formula & symmetry & system & theory & mean atomic volume [Å3/atom] & experimental value \\
\hline
Ba2OICl & Ima2 & - & r2SCAN+rVV10 & 32.3 & - \\
AlWGe & #107 & - & PBE & 15.3 & - \\
Na3MgNbO5 & P-1 & - & r2SCAN & 11.3 & - \\
TaFeO4 & #113 & - & r2SCAN+rVV10 & 11.0 & - \\
CuSr & #191 & - & r2SCAN & 32.5 & - \\
GaNiHf & #187 & - & PBE & 15.9 & - \\
Mg2BiNa3O6 & #12 & - & r2SCAN & 11.5 & - \\
RbCrF3 & P-62m & - & r2SCAN+U & 17.9 & - \\
LiCu3O4 & Pm-3n & - & r2SCAN & 9.5 & - \\
Al5Ni2Tb & #71 & - & r2SCAN & 16.1 & - \\
Al8Ni4Zr & #139 & - & r2SCAN & 13.7 & - \\
Zr3Sc2N6 & #12 & - & r2SCAN & 12.8 & - \\
Tl2SiP2 & #72 & - & r2SCAN & 25.6 & - \\
Mn7K6Sb3O18 & #2 & - & r2SCAN+U & 14.2 & - \\
spinel CuCo2Se4 & Fd-3m & - & r2SCAN+rVV10 & 17.4 & - \\
K4NaAl5Te10 & P1 & - & HSEsol & 34.8 & - \\
BeNi2MnP & #129 & - & r2SCAN+rVV10 & 10.8 & - \\
CsK2FeO4 & Fmm2 & - & r2SCAN+U & 19.3 & - \\
SrO & Pm-3m & - & r2SCAN & 14.9 & SrO (Fm-3m): volume 17.18 Å³/atom (diffraction) \\
TlSe-type InKS2 & - & - & HSE06 & 26.1 & InKS2 (C2/c): volume 27.91 Å³/atom (diffraction) \\
Ti2O2N & P-3m1 & - & r2SCAN+rVV10 & 10.4 & - \\
1T'-TaTe2 & - & - & PBE & 28.0 & volume 26.32 Å³/atom (diffraction) \\
CsKO & F-43m & - & r2SCAN+rVV10 & 25.4 & - \\
LuLiRb2Cl6 & #225 & - & r2SCANh & 26.9 & - \\
Cs5Nb2S4Cl9 & Immm & - & r2SCAN+rVV10 & 30.1 & - \\
PtMnCa2Si & #63 & - & r2SCAN & 21.6 & - \\
BaO2H2 & #9 & - & r2SCAN+rVV10 & 12.0 & BaO2H2 (P21/c): volume 12.37 Å³/atom (100 K, diffraction) \\
CrAu2O4 & #141 & - & r2SCAN+U & 16.9 & - \\
CuFeCl6 & R3 & - & r2SCAN+U+rVV10 & 22.3 & - \\
HfRuTe & F-43m & no spin & PBE & 20.8 & - \\
Ir2CaP2 & #152 & - & r2SCAN & 17.8 & volume 17.74 Å³/atom (diffraction) \\
Ti4Co9Be5 & P-3m1 & - & r2SCAN & 10.4 & - \\